Calculated properties

Task: estimate the r2SCAN+U result for iron dioxide [R3̄, rhombohedral].
Answer: largest atomic moment 3.82 μB, magnetisation 0.00 T and lead of parallel spins over the best other order -105 meV per magnetic atom

Task: estimate the vdW-DF-cx result for aluminum oxychloride [Pmmn, orthorhombic].
Answer: volume 15.2 Å³ per atom
Experimentally, it has a volume of 16.71 Å³/atom (diffraction).